Calculated properties

| Formula | Symmetry | Case | Theory | Remark | Result | expt. |
|---|---|---|---|---|---|---|
| Au4Cu(110) surface | I4/mmm | 8.1 Å film | DFT-HSE06 | doubtful: it includes the strain energy of another functional's geometry | surface energy 1.04 J/m² | Cu0.2Au0.8 (alloy): mean surface energy 1.14 J/m² (1123 K) |
| La6Pt4NiAuIn6 | P-62m | - | DFT-HSE06 | - | formation energy per atom -1.00 eV per atom | - |
| CuHg2BS4 | I-4 | - | PET-OMAD-S (machine-learned potential) | - | elastic stiffness c44 36.33 GPa; Poisson's ratio νH in the Hill approximation 0.354; longitudinal acoustic velocity (polycrystalline average) 4.148 km s⁻¹; aggregate shear-wave velocity VS 1.970 km s⁻¹; Debye temperature from elastic wave velocities 248.6 K | - |
| Yb2GdIn3 | P-3m1 | - | DFT-PBEsol | - | largest single-site spin moment (m_max) 7.029 μ_B | - |
| PdAuCuSn2(11-20) surface | P3m1 | 6.6 Å film | DFT-HSE06 | - | computed bandgap 0.00 eV | - |
| KSbSSe | Cm | - | r2SCAN0 | - | computed bandgap 2.27 eV | - |
| PdNiAgIn2 | P3m1 | - | BEEF-vdW | - | electronic DOS in a window of about ±0.4 eV centered on the Fermi energy 0.483 states/eV per atom | - |
| Ga2Al2AsSb3 | P1 | neutral V_Al center (next to 2 As and 2 Sb), 32-atom cell, from the pure elements | PET-OMat-S+D3(BJ) (machine-learned potential) | - | defect formation energy 2.36 eV | - |
| Zr3Se4 | C2/m | (001) surface, 11.8 Å film | DFT-r2SCAN | - | average nearest-neighbor distance ⟨dNN⟩ 2.614 Å; vertical distance between the film's topmost and bottommost nuclei 11.10 Å; smallest interatomic separation 2.519 Å | - |
| WRh3(100) surface | Pmmn | 10.8 Å film | HISS | - | electronic DOS in a window of about ±0.2 eV centered on the Fermi energy 0.685 states/eV per atom | - |
| AgInHfS3(110) surface | Cmcm | 10.5 Å film | DFT-r2SCAN | - | surface energy 0.55 J/m² | - |
| Pt2Au3Ag2 | C2/m | (100) surface, 9.5 Å film | DFT-HSE06 | - | computed bandgap 0.00 eV | - |
| SrSb2 | P2_1/m | - | WC | - | electronic DOS in a window of about ±0.2 eV centered on the Fermi energy 0.247 states/eV per atom | - |
| Mg3Au2In(110) surface | Pmc2_1 | 11.9 Å film | DFT-HSE06 | doubtful | electronic DOS in a window of about ±0.2 eV centered on the Fermi energy 0.298 states/eV per atom | - |
| ZrTi5(10-10) surface | P-62m | 17.7 Å film | DFT-PBEsol | - | electronic DOS in a window of about ±0.2 eV centered on the Fermi energy 1.327 states/eV per atom | - |
| V4Rh(001) surface | C2/m | 10.5 Å film | rev-vdW-DF2 | - | electronic DOS in a window of about ±0.2 eV centered on the Fermi energy 1.172 states/eV per atom | - |
| Ti2Ni-type Hf2Rh | - | - | DFT-r2SCAN | - | formation energy per atom -0.64 eV per atom | formation enthalpy -201 kJ/mol (give or take 0.016) |
| Co3Ni3Cu10 | Cmmm | - | EAM (force field) | - | aggregate shear-wave velocity VS 2.674 km s⁻¹; Debye temperature from elastic wave velocities 393.2 K | - |
| SnGa2O4 | Ama2 | neutral He interstitial, 42-atom cell | DFT-r2SCAN | - | computed maximum gap around the Fermi energy 3.409 eV; computed energy separation between the highest filled and lowest empty states 3.409 eV | - |
| CuMn2Se4 | Fd-3m | neutral Se_Cu center, 28-atom cell, from the pure elements | GAM | doubtful: it includes the strain energy of another functional's geometry | defect formation energy 1.76 eV | - |
| Zr3TaSe7Te | Cm | neutral Zr_i center, 36-atom cell, from the pure elements | r2SCAN+D3(BJ) | - | defect formation energy -2.01 eV | - |
| Ti2TaMo3 | P4mm | (110) surface, 4.4 Å film | DFT-r2SCAN | - | work function φ 4.51 eV | - |
| Al7P2As3Sb2 | R3m | Si substituting for P (site 2 of 2), 1 in 8 | DFT-r2SCAN | - | ΔE_sub 1.96 eV | - |
| SrRh2Zn | - | (11-20) film, about 11 Å thick (on the ordered crystal's own axes), with Co for the outermost Rh | DFT-PBEsol | - | electronic DOS in a window of about ±0.2 eV centered on the Fermi energy 0.920 states/eV per atom; degree of spin polarisation around EF -52.52 %; largest single-site spin moment (m_max) 1.595 μ_B | - |
| IrPdGe(100) surface | P4/nmm | 3.8 Å film | DFT-PBEsol | - | work function φ 5.07 eV | - |
| Ta4Nb5(10-10) surface | P-3m1 | 4.0 Å film | HISS | - | electronic DOS in a window of about ±0.2 eV centered on the Fermi energy 0.928 states/eV per atom | - |
| theta-Al2Cu | I4/mcm | Sb substituting for Al, 25% Sb | DFT-HSE06 | - | electronic DOS in a window of about ±0.4 eV centered on the Fermi energy 0.267 states/eV per atom | - |
| Cu2SiS3(100) surface | Cmc2_1 | 10.8 Å film | DFT (LDA) | doubtful: it includes the strain energy of another functional's geometry | surface energy 0.35 J/m² | - |
| NiSbO2(110) surface | C222_1 | 8.8 Å film | PBEsol+U | doubtful: it includes the strain energy of another functional's geometry | surface energy 0.33 J/m² | - |
| FeCo3N | R-3m | - | MACE-MPA-0 (machine-learned potential) | - | mean atomic volume 10.3 Å³/atom | - |
| V6CrOs3Ru2 | Immm | - | DFT-PBEsol | - | mean atomic volume 13.0 Å³/atom | - |
| SrCaI4 | P2/m | nanosheet, 1 layer | rev-vdW-DF2 | - | E_vac − E_CBM 2.90 eV | - |